Simulation summary

When trigonal WSiGe (space group P3$_2$12) is calculated with MACE-MPA-0 (machine-learned potential), the ΔE$_f$ is -0.07 eV atom⁻¹. When Ca3Ag3PBi2 (space group P-6) is calculated with PET-OMat-S (machine-learned potential), the lowest zone-center optical phonon frequency (negative if imaginary) is 47.99 cm^-1. When a sheet of VSn$_2$S$_6$ (biaxial in-plane strain ε = -1%) is calculated with WC (remark: doubtful), the electronic density of states near the Fermi level (within about 0.2 eV) is 0.423 states/eV per atom. Experiment gives LaPt2 (Fd-3m) a band gap of 0 eV (a metal, no gap). We ran WC on C15 LaPt2 (space group Fd-3m) and found that its theoretical energy band gap is 0.00 eV. When Tl9Sb2AsS9 (space group P3m1) (+3% biaxial strain in the (11-20) plane, other dimensions held) is calculated with PBE, the E(ε) − E(0) is 3.207 meV atom⁻¹ and the mean in-plane stress (negative in compression) is 0.545 GPa. Measurements on Mg3Bi2 (P-3m1) find a bulk modulus of 37 GPa (trigonal CaAl2Si2-type, 300 K, equation of state fit to powder XRD). We ran BLYP+D3(BJ) on trigonal trimagnesium dibismuthide and found that its bulk modulus B$_0$ is 43 GPa. When a sheet of TaSe2 (-1.5% uniaxial strain along a shortest lattice vector) is calculated with LDA, the electronic density of states near the Fermi level (within about 0.2 eV) is 0.795 states/eV per atom, the E(ε) − E(0) is 2.486 meV atom⁻¹ and the uniaxial stress as force per unit width (positive for tension) is -1.502 N/m. We ran PBEsol on trigonal ordered Cd$_{0.5}$Zn$_{0.5}$S$_{0.5}$Se$_{0.5}$ (space group P3m1) (at the lattice parameters of HgZnSSe) and found that its average nearest-neighbour interatomic distance is 2.449 Å and its mean distance d$_{avg}$ of the 4 nearest atoms from the Cd site is 2.536 Å. We ran PBE+D3(BJ) on trigonal ordered AlTe$_{0.5}$Se$_{0.25}$S$_{0.25}$ (space group P3m1) and found that its CBM effective mass is 0.59 m₀. When orthorhombic Zr$_2$TiSiO$_8$ (space group Cmmm) is calculated with SevenNet-l3i5 (machine-learned potential), the ΔE$_f$ is -2.95 eV atom⁻¹. When WNbS2Se2 (space group P3m1) (+1.6% biaxial strain in the (0001) plane) is calculated with GFN1-xTB (tight binding), the electronic density of states near the Fermi level (within about 0.2 eV) is 0.796 states/eV per atom, the E(ε) − E(0) is 4.886 meV atom⁻¹ and the mean in-plane stress (negative in compression) is 2.548 GPa. In experiments on NbAs (I41md), the highest zone-centre phonon is 275 cm⁻¹ (body-centred tetragonal, non-centrosymmetric (C4v), single crystal, 300 K, Raman spectroscopy). When tetragonal NbAs (niobium monoarsenide) (space group I4$_1$md) is calculated with CHGNet 0.3.0 (machine-learned potential) (remark: without LO-TO splitting), the highest phonon wavenumber at q = 0 (without LO–TO splitting) is 172 cm^-1. We ran PBE on rhombohedral Fe$_3$SnSi (space group R3m) (under biaxial strain of +2% in the (0001) plane, other dimensions fixed) and found that its magnetic moment per atom is 1.14 μB/atom. We ran HSEsol on PbSiS4 (space group P-4m2, tetragonal) (same cell size and shape as GeSiS4) and found that its theoretical energy band gap is 1.32 eV. We ran PBEsol on BaZnCO3F2 (space group P63/m) (+3% biaxial strain in the (10-10) plane) and found that its hole effective mass (harmonic mean over directions) is 3.395 m₀, its E(ε) − E(0) is 5.898 meV atom⁻¹ and its mean in-plane stress (negative in compression) is 2.691 GPa. When WMo2Se6 (space group P3m1) (on the lattice of WMo2S6) is calculated with PBE0@PBE, the theoretical minimum direct band gap is 2.716 eV. When hexagonal Ti$_3$V$_2$Si$_3$ (space group P6$_3$/mcm) ((10$\bar{1}$0) plane strained biaxially by +3%) is calculated with PW91, the electronic density of states near the Fermi level (within about 0.4 eV) is 0.716 states/eV per atom. When trigonal Ti$_3$VS$_5$Se$_3$ (space group P3m1) (at the lattice parameters of Mo$_3$VS$_5$Se$_3$) is calculated with PBE+D3(BJ), the average nearest-neighbour interatomic distance is 2.409 Å and the mean distance d$_{avg}$ of the 6 nearest atoms from the Ti site is 2.438 Å. When Mo (Im-3m) at ambient pressure is measured, the volume is 15.58 Å³/atom (diffraction). When cubic Mo (molybdenum) (space group Im$\bar{3}$m) (pressure: 8 GPa) is calculated with spline MEAM (force field), the cell volume per atom is 15.4 Å³/atom. In experiments on Sr2PdO3 (orthorhombic Sr2CuO3 type, Immm), a = 3.978, b = 3.531, c = 12.824 Å (295 K, powder XRD, on the paper's own axes). In experiments on unstrained Sr2PdO3 (Immm), the density is 6.06 g/cm³ (X-ray density, X-ray powder diffraction). When Sr2PdO3 (space group Immm) (-1% uniaxial strain along [001]) is calculated with r²SCAN, the a is 3.552 Å, the cell parameter along the b axis is 4.011 Å, the c is 12.70 Å, the calculated density is 6.053 g cm⁻³, the average nearest-neighbour interatomic distance is 2.162 Å and the minimum distance from O to its nearest neighbors is 2.005 Å. When tetragonal Ba$_2$ScTaO$_6$ (space group P4/mmm) ((001) plane strained biaxially by -1.2%) is calculated with PBE, the E(ε) − E(0) is 4.749 meV atom⁻¹ and the mean in-plane stress (negative in compression) is -4.279 GPa. Measurements on SmO (Fm-3m) at ambient pressure find a volume of 15.52 Å³/atom (diffraction). When NaCl-type SmO (pressure: 3 GPa) is calculated with SevenNet-l3i5 (machine-learned potential), the cell volume per atom is 15.0 Å³/atom. When PbSnSeTe (space group P4/mmm) (+1% uniaxial strain along [110]) is calculated with PET-MAD-S 1.6 (machine-learned potential), the E(ε) − E(0) is 0.961 meV atom⁻¹ and the uniaxial stress σ (positive in tension) is 0.985 GPa. When orthorhombic Ba$_2$BiTaO$_6$ (space group Pmm2) (+3% strain along the [001] axis, no transverse cell relaxation) is calculated with PET-MAD-S 1.6 (machine-learned potential), the E(ε) − E(0) is 3.351 meV atom⁻¹ and the uniaxial stress σ (positive in tension) is 1.769 GPa. When monoclinic Pd$_2$InSb (space group P2$_1$) (at the lattice parameters of Ni$_2$InSb) is calculated with r²SCAN, the electronic density of states near the Fermi level (within about 0.2 eV) is 0.258 states/eV per atom. We ran LDA on trigonal ordered W$_{0.5}$Mo$_{0.5}$Se$_{0.5}$S$_{0.5}$Te (space group P3m1) (+1.6% strain along the [11$\bar{2}$0] axis, no transverse cell relaxation) and found that its CBM effective mass is 0.87 m₀. We ran PBE+U on Na2ZnMnF7 (space group Imma) and found that its max. atomic spin moment m$_s$ is 3.830 Bohr magnetons. We ran HSE06@PBE on orthorhombic HfWO$_5$ (space group Pmn2$_1$) and found that its theoretical minimum direct band gap is 2.594 eV. We ran PBEsol+D3 on Ge3Si3N8 (space group Imm2) and found that its theoretical energy band gap is 2.00 eV. We ran PBEsol on trigonal Mg$_3$SSe$_2$ (space group P3m1) and found that its hole effective mass (harmonic mean over directions) is 0.576 m₀, its VRH shear modulus G is 15.88 GPa, its E$_{Hill}$ is 43.14 GPa, its elastic modulus C$_{11}$ is 77.35 GPa and its elastic modulus C$_{12}$ is 39.63 GPa. We ran GLLB-SC on MgZnO2 (space group P3m1) (remark: doubtful) and found that its hole effective mass (harmonic mean over directions) is 1.025 m₀. We ran PBE on W7Mo (space group C2/m) (-1.6% uniaxial strain along [010]) and found that its longest W bond length in the first coordination shell is 2.769 Å and its mean strain normal to the load axis is 0.491 %.